DFT results

CoLuH6 in R-3m; DFT (LDA); static dielectric constant ε0: 48.5
SrRbCO3F in P-6m2, biaxially strained by +2% in the (10-10) plane, cell otherwise fixed; r2SCAN+D3(BJ)-ATM; static dielectric constant ε0: 7.2
PoGa2S4 in I4/m, +3.6% biaxial strain in the (001) plane, other dimensions held; DFT-r2SCAN; static dielectric constant ε0: 13.2
SrMgO2 in P4/nmm; DFT-PBEsol; static dielectric constant ε0: 21.8
BeZnSe2 in I-42d; DFT-r2SCAN; static dielectric constant ε0: 8.7
Bi2Ir2SeS in P21; r2SCAN+D3(BJ) (remark: doubtful); static dielectric constant ε0: 26.4
AgTaO3 in C2/m; r2SCAN+D3(BJ)-ATM; static dielectric constant ε0: 17.1 [observed: AgTaO3 (R3c): static permittivity 150 (powder, dielectric measurement at 1 MHz)]
Zn2PBr in I-42d, ε = -1.5% along [001], all other strain components zero; DFT-r2SCAN; static dielectric constant ε0: 12.2
Na4Cl3Br in Pm-3m; DFT-r2SCAN; static dielectric constant ε0: 6.0
AlSc2YO6 in R3; DFT-r2SCAN; static dielectric constant ε0: 15.6
Tl2MgCaBrCl5 in P1, at a pressure of 3 GPa; DFT-PBEsol; static dielectric constant ε0: 13.6
CdNaKTe2 in I-4m2; DFT-PBEsol (remark: doubtful); static dielectric constant ε0: 16.8
wurtzite-derived ZnSiN2, [001]–[100] shear strain: +5.4%; r2SCAN+D3(BJ)-ATM; static dielectric constant ε0: 9.3
MgCu2HfTe4 in I-42m, -3% biaxial strain in the (001) plane; DFT-PBEsol (remark: doubtful); static dielectric constant ε0: 12.8
AlGaScN3 in P3m1; DFT-PBEsol; static dielectric constant ε0: 37.8
MgZnSeTe in Cc; DFT-PBEsol; static dielectric constant ε0: 9.3